First-principles data

Compound & Symmetry & System & Functional & Conduction-electron plasma energy [eV] & measured \\
\hline
cubic BaPtP & P2_13 & - & r2SCAN+rVV10, from the optical spectrum & 1.73 & - \\
orthorhombic RbK2Hg3 & Cmcm & - & r2SCAN+rVV10, from the optical spectrum & 3.61 & - \\
B1 zirconium mononitride & - & - & r2SCAN+rVV10, from the optical spectrum & 8.93 & ZrN (Fm-3m): plasma energy = 8.08 eV (film, Drude-Lorentz fit to a published dielectric function) \\
hexagonal Th2ScB6C3 & P6/mmm & - & r2SCAN, from the optical spectrum & 4.34 & - \\
BaMg2Pb2 & P4/nmm & - & r2SCAN, from the optical spectrum & 4.27 & - \\
orthorhombic YAlSi3 & Imma & wavelength: 300, thickness: 10 & PBEsol, from the optical spectrum & 5.93 & - \\
orthorhombic Pb2CdAuO6 & Cmmm & wavelength: 633, thickness: 200 & PBEsol, from the optical spectrum & 2.38 & - \\
cubic Pd10Pt12Cu5 & F-43m & wavelength: 633, thickness: 10 & PBEsol, from the optical spectrum & 4.76 & - \\
hexagonal CaAu2 & P6/mmm & - & r2SCAN+rVV10, from the optical spectrum & 6.02 & - \\
orthorhombic ZrSF & Pmmn & - & r2SCAN+rVV10, from the optical spectrum & 4.18 & - \\
Hf3N2Cl2 & R3m & - & r2SCAN+rVV10, from the optical spectrum & 2.80 & - \\
Li2AlGe & Fm-3m & - & r2SCAN, from the optical spectrum & 7.43 & - \\
rhombohedral Li3MgPd2Ge2 & R-3m & - & r2SCAN, from the optical spectrum & 5.76 & - \\
LuThSb2Te2 & P4mm & - & r2SCAN+rVV10, from the optical spectrum & 4.47 & - \\
hexagonal Zr3P2Te & P6_3/mmc & - & r2SCAN, from the optical spectrum & 3.39 & - \\
tetragonal MgHgIn & P4mm & - & r2SCAN, from the optical spectrum & 7.81 & - \\